Calculated properties

With MACE-MPA-0 (machine-learned potential), we obtain for NaGaSi in P4/nmm, #129 an incompressibility of 30 GPa.
Calculations on MnFe4Co4Ni in P4mm with PET-OMat-S (machine-learned potential) yield a cell volume per atom of 11 A^3/atom.
Calculations on Sr2MnWO6 in P21/c, #14 (biaxially strained by +2.4% in the (100) plane) with DFT-PBEsol (remark: not the ground state) yield a largest local spin magnetic moment μ_spin of 4.192 Bohr magnetons, an E_strain of 10.03 meV atom⁻¹ and a half-trace of the in-plane stress tensor (compression negative) of 5.259 GPa. Measurements on unstrained Sr2MnWO6 (P21/c) find an ordered moment of 4.54 μB (for Mn, 2.4 K, neutron powder diffraction).
With r2SCAN+rVV10, we obtain for FeNb2S6 in Cm (Cm order with 56% unlike pairs) a magnetic moment of 0.1 μ_B/atom.
Calculations on Co2Pt in Cmcm, #63 (parallel spins) with HISS yield a largest local spin magnetic moment μ_spin of 2.307 Bohr magnetons.
Calculations on TaPt6Sn in P4/mmm, #123 with DFT-PBEsol yield a cell volume per atom of 16 A^3/atom.
Calculations on Ti2TaMo5 in P42/mmc with EAM (force field) yield a polycrystalline shear wave velocity of 3.129 km/s and a Debye temperature (elastic) of 411.1 K.
Calculations on Zr2MgN in Cmcm, #63 with DFT-HSE06 yield a formation energy from the elements of -0.9 eV atom⁻¹.
Calculations on GeI3 in R-3, #148 (biaxially strained by +3% in the (10-10) plane) with GW (G0W0 from r2SCAN) yield a calculated E_gap of 4.1 eV.
With SOGGA, we obtain for Hf3FeCu in Fmmm a density of states within about 0.2 eV of the Fermi energy of 0.899 states/eV per atom.
With r2SCAN+D3(BJ), we obtain for LiCdI3 in C2/m a cell volume per atom of 37 A^3/atom.
With DFT-HSE06, we obtain for Cd4SeTe3 in P3m1 a cell volume per atom of 34 A^3/atom.
With DFT-r2SCAN, we obtain for Fe6GaSi in R-3m, #166 a cell volume per atom of 12 A^3/atom.
With PET-OMat-S+D3(BJ) (machine-learned potential), we obtain for MgCdZn4Te6 in P3m1, #156 (remark: without LO-TO splitting) a highest-frequency Γ mode without LO–TO splitting of 290 cm-1.
With DFT-r2SCAN, we obtain for Rb2MnBr4 in Fmmm a lattice parameter along the a axis of 7.536 Å, a cell length b of 7.543 Å, a lattice parameter c of 16.99 Å, a ρ of 3.751 g/cm³, an average nearest-neighbor distance ⟨dNN⟩ of 2.888 Å and a d_min(Br–first shell) of 2.666 Å.
Calculations on Al2Ga2P3As in P3m1, #156 with DFT-HSE06 yield an optical absorption threshold at 10 per micron of 3.463 eV, a reflectance (589 nm) of 26.28 %, a real refractive index (589 nm) of 3.104, an extinction coefficient κ (λ = 589 nm) of 0.000, a real refractive index (193 nm) of 2.008 and an extinction coefficient κ (λ = 193 nm) of 3.059.